First-principles data

DFT (PBEsol) predicts that MgTiFe4 (space group F-43m) (+1% uniaxial strain along [111], other dimensions held) (remark: doubtful) has a net magnetic moment μ of 0.9 μB per atom. SOGGA predicts that L10 CoPt (spins parallel) has a net magnetic moment μ of 1.1 μB per atom. Measurements on CoPt (P4/mmm) find a net moment of 1.2 μB/atom.